First-principles data

Formula, Space group, System, Theory, Remark, Result, expt.
HfWCN, "P3m1, No. 156", -, DFT (PBEsol), -, mean atomic volume 11.0 A^3/atom, -
cadmium telluride (CdTe), -, -, DFT (PBE), -, a 6.621 angstrom; theoretical density 5.492 g/cm3; mean nearest-neighbour (NN) spacing 2.867 angstrom, "a = 6.482 Å, density 5.85 g/cm³ (cubic)"
PbFCl-type SrFI, -, -, B3LYP, -, computed direct band gap 5.943 eV, -
ordered Ta0.5Nb0.5SiC2, "P3m1, No. 156", P3m1 atomic arrangement with 10% mixed pairs, DFT-LDA, doubtful: it includes the strain energy of another functional's geometry, formation energy per atom 0.04 eV per atom, -
GeBi3SbTe7, "P3m1, No. 156", -, rev-vdW-DF2, -, mean atomic volume 32.9 A^3/atom, -
MoSeTe, R3m, -, SevenNet-0+D3(BJ) (machine-learned potential), without LO-TO splitting, maximum zone-center phonon frequency (no LO-TO splitting) 284 1/cm, -
rock-salt KI, -, "-1.5% [110] uniaxial strain, lateral dimensions fixed", DFT (PBEsol), without LO-TO splitting, maximum zone-center phonon frequency (no LO-TO splitting) 106 1/cm, "KI (Fm-3m): highest zone-centre phonon 101 cm⁻¹ (film, far-infrared transmission)"
ordered Zr0.5Ti0.5O2, "Cmmm, No. 65", +3% [001] uniaxial strain, DFT (PBEsol), -, mean atomic volume 11.7 A^3/atom, -
B13Ge2, "R-3m, No. 166", -, DFT (PBE), -, min. optical phonon freq. at Γ (imag. as negative) -225.1 1/cm, -
Li3Cu2SbO6, "C2/m, No. 12", -, DFT-LDA, -, formation energy per atom -1.67 eV per atom, -
WSSe, -, sheet, DFT (PBEsol), -, mean nearest-neighbour (NN) spacing 2.443 angstrom; thickness excluding van der Waals radii 3.243 angstrom; a 3.208 angstrom; average of the 6 shortest interatomic distances from the W site 2.463 angstrom, -
CoZn, P-6m2, +0.75% biaxial strain in the (0001) plane, DFT (PBEsol), -, min. optical phonon freq. at Γ (imag. as negative) 135.8 1/cm, -
hafnium nickel silicide (HfNi2Si2), "I4/mmm, No. 139", biaxially strained by +1% in the (001) plane, DFT (PBE), -, DOS within ~0.2 eV of EF 0.501 states/eV per atom, -
mercury lead phosphide (Hg2PbP2), "P-4m2, No. 115", pressure: 3 GPa, AM05, -, mean atomic volume 21.7 A^3/atom, -
lanthanum niobium oxide (La3NbO7), "Cmcm, No. 63", -1.2% [100] uniaxial strain, DFT-LDA, -, mean atomic volume 14.2 A^3/atom, unstrained La3NbO7 (Cmcm): volume 15.01 Å³/atom (diffraction)
gallium phosphide (GaP), -, biaxially strained by -1% in the (110) plane, PET-OMAD-S (machine-learned potential), -, min. optical phonon freq. at Γ (imag. as negative) 351.6 1/cm, -
yttrium indium gallium nitride (Y3InGaN5), "R3m, No. 160", -, DFT-LDA, -, theoretical density 6.859 g/cm3; mean nearest-neighbour (NN) spacing 2.313 angstrom; a 3.340 angstrom; unit-cell edge length c 39.20 angstrom; average of the 6 shortest interatomic distances from the Y site 2.361 angstrom, -
Ba5In4S7Te4, Imm2, +1% biaxial strain in the (001) plane, DFT (PBEsol), -, strain energy 1.240 meV atom⁻¹; average in-plane stress (tensile positive) 0.680 GPa, -
MnFe2 intermetallic, "P-3m1, No. 164", -, MEAM (force field), -, mean atomic volume 11.9 A^3/atom, -
ordered Sn0.75Ge0.25O2, "Pmmm, No. 47", -, rigid-ion Morse (force field), -, E − E(Immm ordering) 11.74 meV atom⁻¹, -
Sc5Al2P7, C2/m, -, DFT (r2SCAN), -, a 11.79 angstrom; b 5.273 angstrom; unit-cell edge length c 8.257 angstrom; theoretical density 3.232 g/cm3; mean nearest-neighbour (NN) spacing 2.564 angstrom; lattice angle β of the conventional cell 97.44 °, -
ordered InSe0.75S0.25, "P3m1, No. 156", biaxially strained by -1% in the (0001) plane, PBE+D3(BJ), -, εzz (z normal to the (0001) plane) 0.664 %, -
ordered Mg0.5Cd0.5Te, "R3m, No. 160", -, HSE06@PBE, -, computed direct band gap 2.100 eV, -
cubic double perovskite Ba2CaOsO6, -, pressure: 3 GPa, WC, -, net spin moment 0.15 μB/atom, -
SnCO4, "R-3m, No. 166", -, DFT (PBEsol), -, formation energy per atom -0.93 eV per atom, -
alpha-CsPbI3, Pm-3m, -, AM05, -, mean atomic volume 50.7 A^3/atom, "CsPbI3 (Pnma): volume 47.46 Å³/atom (295 K, diffraction)"
ordered Mg0.2Zn0.8S, "R3m, No. 160", -, SevenNet-l3i5 (machine-learned potential), -, mean atomic volume 20.8 A^3/atom, -
hafnium titanium vanadium oxide (HfTi2VO8), "Pmmm, No. 47", +1.8% [010]/[001] shear strain, DFT (PBE), -, maximum local spin moment 0.829 Bohr magnetons; strain energy 0.492 meV atom⁻¹; stress in shear 0.795 GPa, -
SnGeS2, Cm, -, DFT (PBE), -, computed direct band gap 0.277 eV, -
KLaNBr, "R3m, No. 160", biaxially strained by +0.8% in the (11-20) plane, AM05, -, mean atomic volume 25.6 A^3/atom, -
ordered Mg0.4Zn0.6O, "Imm2, No. 44", -, rigid-ion Morse (force field), -, incompressibility 139 GPa, -
cobalt nickel silicide (CoNiSi4), "Imma, No. 74", -, DFT (PBEsol), doubtful: it includes the strain energy of another functional's geometry, E − E(R-3m ordering) -1.732 meV atom⁻¹, -